Compound, Symmetry, Case, Method, Formation energy from the elements [eV atom⁻¹], measured
SrAl2SiO3N2, P212121, -, r²SCAN, -2.38, -
pyrochlore Y2Ti2O7, -, -, PBEsol, -3.43, "formation enthalpy -3870 kJ/mol (powder, 298.15 K, oxide melt solution calorimetry)"
Nb48InSi15, P1, -, r²SCAN, -0.44, -
ScCuSi, P-62m, -, r²SCAN, -0.70, -
Sn6GeO8, F-43m, -, r2SCAN+rVV10, -1.49, -
Y4Cd3In, R-3m, -, r2SCAN+rVV10, -0.47, -
Ca4TbO(BO3)3, Cm, -, r²SCAN, -3.24, -
Hf2C, R-3m, no spin, r²SCAN, -0.74, -
CaGa(HAsO4)(AsO4)·2H2O, P21, -, r2SCAN+rVV10, -1.62, -
NbMo2Re, Immm, -, r²SCAN, -0.13, -
Ba2Zn2ClF7, P2_1/m, -, HSE06, -3.13, -
Sr2Pt7In12, P-6, -, r²SCAN, -0.67, -
TiGe, Pnma, -, LDA, -0.69, -
Lu2CoRu3, R-3m, -, r²SCAN, -0.34, -
GaAlAsP, R3m, -, r2SCAN+rVV10, -0.55, -
HfRh2Au, Fm-3m, -, r²SCAN, -0.60, -
Sc5Pd4Si6, Immm, -, r²SCAN, -0.99, -
TaWB, Cmcm, -, r²SCAN, -0.41, -
Ta14Al28C35O, R3, no spin, r²SCAN, -0.34, -
Sc5As4Te, P6_3/mmc, -, r2SCAN+rVV10, -1.60, -
Ag3AsS4, Pmn21, -, r2SCAN+rVV10, -0.14, -
Zr3AlC2 MAX phase, -, -, r²SCAN, -0.85, -
Ba16FeGe15Si16, R3, -, r²SCAN, -0.47, -
ThSc2Fe9, R-3m, -, r²SCAN, -0.08, -